DFT results

According to r2SCAN, BiPd in P6_3/mmc, #194 has a bulk modulus B0 of 100 GPa.

According to r2SCAN, OsKO3 in R-3, #148 has a ρ_calc of 6.21 g/cm³ and a cohesive energy of 4.90 eV atom⁻¹.

According to r2SCAN, Tl2FeSe2 in C2/m has a formation energy per atom of -0.4 eV atom⁻¹.

According to r²SCAN+U, LiGe2VO6 in P21/c has a formation energy per atom of -2.2 eV atom⁻¹.

According to r²SCAN+rVV10, lithium aluminum telluride in I-42d, #122 has a ρ_calc of 4.05 g/cm³, a formation energy with respect to competing phases of -56 meV atom⁻¹ and a cohesive energy of 3.42 eV atom⁻¹.

According to r2SCAN, Sr2SiSe4 in P2_1/m, #11 has a formation energy per atom of -1.6 eV atom⁻¹.

At the HSE06 level, Zn2NCl in R-3m, #166 shows a calculated minimum direct band gap of 1.65 eV. Experimentally, Zn2NCl (Pna21) has a band gap of 3.21 eV.

According to r²SCAN+U, AlCrB2O6 in R-3, #148 (remark: the magnetic order is undecided) has a maximum on-site magnetic moment of 2.49 μB, a μ0M of 0.42 T and a FM stabilisation energy against the most favourable competing order of 0.0 meV per magnetic atom.